Computed values

* BNU2 in Cmcm: DFT-r2SCAN formation energy -0.76 eV/atom
* Ge2P4Sn in I-4: DFT-r2SCAN formation energy 0.03 eV/atom
* As2Mg2Sr in P-3m1: HSEsol formation energy -1.11 eV/atom
* Dy3S4Sc in P4/mmm: DFT-r2SCAN formation energy -2.21 eV/atom
* TlInSe2 in Cmc21: optB86b-vdW formation energy -0.47 eV/atom
* AlNaS2 in Pna2_1: DFT-PBE formation energy -1.22 eV/atom
* BCPu in Cmcm: DFT-PBE formation energy -0.27 eV/atom
* CsMoO6V in Imma: DFT-r2SCAN formation energy -2.30 eV/atom
* F2KNi in P4/mmm: DFT-r2SCAN formation energy -2.06 eV/atom
* MnO(OH)2 in Cm: r2SCAN+rVV10 formation energy -1.54 eV/atom
* GdISi in P-3m1: r2SCAN+rVV10 formation energy -1.16 eV/atom
* Sr5Au2O8 in I4/mmm: DFT-r2SCAN formation energy -2.07 eV/atom
* H4Li2Pt in P4/mmm: DFT-r2SCAN formation energy -0.49 eV/atom
* BaGeIr2Si in P4/nmm: DFT-r2SCAN formation energy -0.80 eV/atom
* CaF6Zn2 in P6_3/mcm: DFT-r2SCAN formation energy -3.11 eV/atom
* K2O5S2 in P2_1/m: DFT-r2SCAN formation energy -1.69 eV/atom [measured: formation enthalpy = -1517.5 kJ/mol (K0_1 type, 298 K)]
* CaGaSn in P6_3/mmc: DFT-r2SCAN formation energy -0.59 eV/atom
* B4WY in Cmmm: DFT-PBE formation energy -0.59 eV/atom
* FSeTl3 in Cmcm: DFT-r2SCAN formation energy -0.94 eV/atom
* BaCu2S2 in Fmmm: DFT-r2SCAN formation energy -1.06 eV/atom
* Ag3Sb in Pmm2: DFT-r2SCAN formation energy 0.12 eV/atom [measured: formation enthalpy = 1.13 kJ/mol (powder, EMF of galvanic cells against temperature)]
* IrNiO6Sr3 in R-3c: DFT-r2SCAN formation energy -2.15 eV/atom
* NiP2U2 in P6_3/mmc: DFT-r2SCAN formation energy -1.12 eV/atom
* BaO4Tm2 in P2_1/m: DFT-PBE formation energy -3.31 eV/atom
* Al4HfOs8Ta3 in Pm-3m, non-spin-polarized: DFT-r2SCAN formation energy -0.64 eV/atom
* Y2Br3 in C2/m: r2SCAN+D4 formation energy -1.77 eV/atom
* LaNi3B2 in P6/mmm: DFT-PBE formation energy -0.31 eV/atom
* As2CuNi5Si in Amm2: DFT-r2SCAN formation energy -0.28 eV/atom
* Li7NO2 in P6_3/mmc: DFT-r2SCAN formation energy -1.34 eV/atom
* CoV2S4 in C2/m: DFT-r2SCAN formation energy -1.02 eV/atom
* LiYHfO4 in I-4m2: DFT-HSE06 formation energy -3.24 eV/atom
* AsClO3Pb2 in R3: HSE06+D3 formation energy -1.18 eV/atom